C6H2Cl4 (P21/c): theory against experiment

Volume
- calculated, r²SCAN+rVV10: 15.25 Å³/atom
- expt.: 16.26 Å³/atom (270 K, diffraction)